First-principles data

Task: estimate the PBEsol result for Zr2Co2In in P4/mbm (+3% uniaxial strain along [100]) (remark: doubtful: the k-mesh, or the interpolation on it, may be too coarse).
Answer: N(E) within ~0.2 eV of EF 0.895 states/eV per atom

Q: What does LDA give for fluorite-type CoSi2 in Fm-3m (+0.5% biaxial strain parallel to (001))?
A: The volume per atom is 12.3 Å³ per atom.
When unstrained CoSi2 (Fm-3m) is measured, the volume is 12.87 Å³/atom (diffraction).

Task: estimate the PET-MAD-S 1.6 (machine-learned potential) result for LiBO2 in P2_1/c.
Answer: volume per atom 9.2 Å³ per atom
Experiment gives it a volume of 9.26 Å³/atom (diffraction).

Q: What does PBEsol give for rocksalt CuO?
A: The volume per atom is 9.1 Å³ per atom.
Measurements on CuO (C2/c) find a volume of 10.13 Å³/atom (diffraction).

Task: estimate the HSE06 result for Li2NiMn3O8 in R-3m (-0.5% biaxial strain parallel to (0001)) (remark: not the ground state).
Answer: net spin moment 0.79 μB per atom
In the lab, unstrained LiNi0.5Mn1.5O4 (alloy, spinel) shows a saturation moment per atom of 0.469 μB (4.2 K).

Q: What does PBE give for ordered Mo0.5W0.5O3 in P4mm (+1.5% axial strain in the [100] direction)?
A: The volume per atom is 14.4 Å³ per atom.

Task: estimate the PBEsol result for ordered SnS1.5Se0.5 in Imm2 (-0.75% biaxial strain parallel to (001)).
Answer: elastic strain energy 0.739 meV per atom and mean biaxial stress (tension positive) -0.545 GPa

Q: What does PBEsol give for TaMo in Cmmm?
A: The electronic DOS g(EF) is 0.705 states/eV per atom and the avg. Fermi velocity vF is 6.553 10⁵ m/s.

Q: What does PBE give for Cd2SSe in Cm (+3% shear strain between [100] and [010])?
A: The reciprocal of the direction-averaged inverse hole effective mass is 0.251 m₀, the elastic strain energy is 1.108 meV per atom and the σ_shear is 0.424 GPa.

Task: estimate the PBE result for Ca3SiO in Imma (+1% biaxial strain parallel to (001)).
Answer: elastic strain energy 1.566 meV per atom and mean biaxial stress (tension positive) 1.277 GPa

Q: What does r2SCAN give for cristobalite-type BPO4 in I-4?
A: The E_f is -2.48 eV/atom.

Q: What does optB88-vdW give for HfNb5N6 in P-6m2?
A: The N(E) within ~0.4 eV of EF is 0.237 states/eV per atom.

Q: What does HSE06 give for cubic BaTiO3?
A: The calculated band gap is 3.13 eV.
When it is measured, the band gap is 3.41 eV (thermal gap from high-temperature equilibrium conductivity (above 600 C), conductivity minimum vs PO2).

Task: estimate the SevenNet-0 (machine-learned potential) result for RuNi3Ge4 in Pm (remark: doubtful: it relaxed to a cell whose proportions differ from the given one's by over 8%).
Answer: bulk elastic modulus 134 GPa

Task: estimate the PET-OMAD-S (machine-learned potential) result for ordered InAs0.5P0.5 in P-4m2 (+1% axial strain in the [001] direction).
Answer: lowest Γ-point phonon frequency excluding acoustic modes (imaginary reported as negative) 59.07 cm^-1

Task: estimate the MACE-MPA-0 (machine-learned potential) result for RuNi in R-3m.
Answer: volume per atom 12.6 Å³ per atom